formula & symmetry & case & measured & method & result \\
\hline
ZrMoSe4 & - & sheet, +2% uniaxial strain in its plane, at right angles to a shortest lattice vector & - & PW91 & density of states within about 0.2 eV of the Fermi level 0.542 states/eV per atom \\
K2WAgBr6 & Fm-3m & - & - & DFT (PBEsol) & density of states within about 0.2 eV of the Fermi level 1.176 states/eV per atom \\
CaBSiN & #129 & - & - & optB88-vdW & density of states within about 0.2 eV of the Fermi level 0.175 states/eV per atom \\
In2NAs & P3m1 & - & - & DFT (PBE) & density of states within about 0.2 eV of the Fermi level 0.199 states/eV per atom \\
WNiGe & #129 & - & - & DFT (PBEsol) & density of states within about 0.2 eV of the Fermi level 0.378 states/eV per atom \\
Pt$_{2}$LaZn & #123 & - & - & DFT (PBEsol) & density of states within about 0.2 eV of the Fermi level 0.407 states/eV per atom; mean Fermi velocity 6.160 10⁵ m/s \\
fcc iridium & - & - & Ir (Fm-3m): product of resistivity and mean free path = 3.8 10⁻¹⁶ Ω m² (film, 295 K, by Fuchs' model, Fuchs-Sondheimer fit of resistivity against thickness) & DFT-LDA & density of states within about 0.2 eV of the Fermi level 0.905 states/eV per atom; mean Fermi velocity 7.993 10⁵ m/s; Drude plasma energy (mean over directions) 10.94 eV; resistivity times mean free path, ρλ (mean over directions) 3.620 10⁻¹⁶ Ω m² \\
PtPdSi$_{4}$ & #166 & strained +1.5% in shear between [1$\bar{1}$00] and [0001] & - & DFT (PBE) & density of states within about 0.2 eV of the Fermi level 0.457 states/eV per atom; shear stress -0.199 GPa \\
Cr3Co3Ir2 & P-6m2 & +1.6% biaxial strain in the (0001) plane & - & DFT (PBE) & density of states within about 0.2 eV of the Fermi level 1.042 states/eV per atom \\
TaWMoRu & #216 & +2% biaxial strain parallel to (001) & - & AM05 & density of states within about 0.2 eV of the Fermi level 0.787 states/eV per atom; mean Fermi velocity 3.769 10⁵ m/s; energy relative to the unstrained cell 18.59 meV/atom; mean in-plane stress, positive in tension 9.575 GPa \\
WMoSi$_{4}$ & #12 & strained +1.5% in shear between [001] and [010] & - & DFT (PBE) & density of states within about 0.2 eV of the Fermi level 0.088 states/eV per atom; energy relative to the unstrained cell 1.937 meV/atom; shear stress 2.978 GPa \\
Fe$_{2}$CoAu & #123 & -1.5% biaxial strain parallel to (110) & - & DFT (PBE) & density of states within about 0.2 eV of the Fermi level 0.927 states/eV per atom; mean Fermi velocity 2.835 10⁵ m/s; spin polarisation near the Fermi level -67.55 %; largest spin moment on one atom 2.696 μB; energy relative to the unstrained cell 6.195 meV/atom; mean in-plane stress, positive in tension -5.166 GPa \\
HfZrN$_{2}$ & #187 & +1.5% biaxial strain parallel to (10$\bar{1}$0) & - & vdW-DF-C09 & density of states within about 0.2 eV of the Fermi level 0.279 states/eV per atom; energy relative to the unstrained cell 9.330 meV/atom; mean in-plane stress, positive in tension 8.170 GPa \\
CoPt$_{3}$GeSi$_{3}$ & #6 & uniaxial strain ∥ [100]: -0.75% & - & revPBE & density of states within about 0.2 eV of the Fermi level 0.304 states/eV per atom \\
Nb2CAs MAX phase & P63/mmc & -0.75% biaxial strain in the (0001) plane & - & TPSS & density of states within about 0.2 eV of the Fermi level 0.364 states/eV per atom \\
AuIn$_{4}$ & #68 & -2% biaxial strain parallel to (010) & - & r2SCAN meta-GGA & density of states within about 0.2 eV of the Fermi level 0.394 states/eV per atom; mean in-plane stress, positive in tension -0.938 GPa \\